Calculated properties

crystal  space group  case  theory  average volume per atom [Å³ per atom]  experimental value
TiW2Pt  Ama2, No. 40  -  HISS  15.4  -
H4NI phase III  -  -  rVV10  13.5  -
NiSn  P6_3/mmc, No. 194  uniaxially strained by -0.75% along [0001]  OFR2  16.7  unstrained NiSn (P63/mmc): volume = 18.18 Å³/atom (diffraction)
Pd5PtCu2  I4/mmm, No. 139  -  DFT (r2SCAN)  14.1  -
ordered Mg0.5Cd0.25Zn0.25Se0.5S0.5  C2, No. 5  -  PET-OMAD-S (machine-learned potential)  23.8  -
Al4InP3Se3  Pmm2, No. 25  -  SCAN+rVV10  23.3  -
IrNi  Pmmn, No. 59  -  MACE-MPA-0 (machine-learned potential)  12.9  -
Ta2Nb2W4B3C  Cm, No. 8  -  r2SCAN+D3(BJ)-ATM  13.5  -